Calculated properties

formula  space group  case  theory  remark  ionization potential (IP) [eV]  experiment
chalcopyrite MgSiN2  I-42d  (110) surface, 4.9 Å film  rev-vdW-DF2  -  5.26  -
cadmium(II) iodide (CdI2)  R3m  two-dimensional crystal, 2 ML  PBE+D3(BJ)  -  6.26  -
LiYS2  R-3m  (11-20) surface, 7.7 Å film  PBE  -  5.03  -
hexagonal-diamond germanium(11-20) surface  -  6.0 Å film with H-terminated surfaces  r²SCAN  -  5.08  -
GaAlN2(11-20) surface  P3m1  slab thickness = 7.9 Å  PBE0@PBE  -  6.95  -
α-copper indium diselenide(1 1 0) surface  -  slab thickness = 6.1 Å  PBEsol  -  5.16  CuInSe2 (I-42d): ionisation energy = 5.65 eV (single crystal, (011) face, photoelectron spectroscopy)
InGa2Al2Sb5  R3m  (11-20) surface, 4.5 Å film  r²SCAN  -  5.18  -
MgO  Pm-3n  (001) surface, 3.8 Å film  r²SCAN  -  3.91  MgO (Fm-3m): ionisation energy = 6.7 eV (MIES)
MgCdSe2  P63mc  (10-10) surface, 7.5 Å film  HSE06@PBE  -  6.41  -
molybdomenite (lead selenite)  -  (0 0 1) face, slab thickness = 12.8 Å  PBE  -  5.86  -
zinc(II) selenide (ZnSe)  -  thin (10-10)-oriented layer, ca. 14 Å thick, outermost selenium exchanged for tellurium  HSE06@PBE  -  5.35  -
SiGeO4(1 0 0) surface  Cmmm  slab thickness = 9.2 Å  PBE  -  7.77  -
titania (TiO2)  Pnma  (0 1 0) face, slab thickness = 7.5 Å  PBEsol  -  7.74  TiO2 (phase not stated): ionisation energy = 7.3 eV
Mo4Se7S  -  two-dimensional crystal  PBEsol  doubtful  5.35  -
Zn4S3Se(0 1 0) surface  Cm  slab thickness = 5.8 Å  PBE0@PBE  -  7.27  -
alpha-tin(II) selenide  Pnma  two-dimensional crystal, 4 ML  rev-vdW-DF2  -  4.54  SnSe (orthorhombic (GeS-type, Pnma)): ionisation energy = 4.92 eV ((100) face, XPS secondary cut-off)
Sn2S3Se  Cm  two-dimensional crystal, 2 ML  HSE06@PBE  doubtful  6.64  -
Cd2P3I(0 0 1) surface  C2/c  slab thickness = 7.4 Å  PBEsol  doubtful: a missing or small moment may come from starting with too little spin, or none  4.79  -
BiSbS3  P21/m  sheet, 2 layers  r²SCAN  -  5.99  -
ZnSnI6  -  sheet  PBE  -  6.10  -
W3S5Te  -  neutral V_W (next to 5 S and 1 Te) in a sheet, 27-site supercell  r²SCAN  doubtful  5.01  -
MoAsF  R3m  two-dimensional crystal, 1 monolayer  LDA  doubtful  5.96  -
Pb2SnCd2S5(11-20) surface  R3m  slab thickness = 6.0 Å  PBEsol  -  4.70  -
ZrTiGe2Si2  C2  (100) surface, 4.4 Å film  PBEsol  -  4.30  -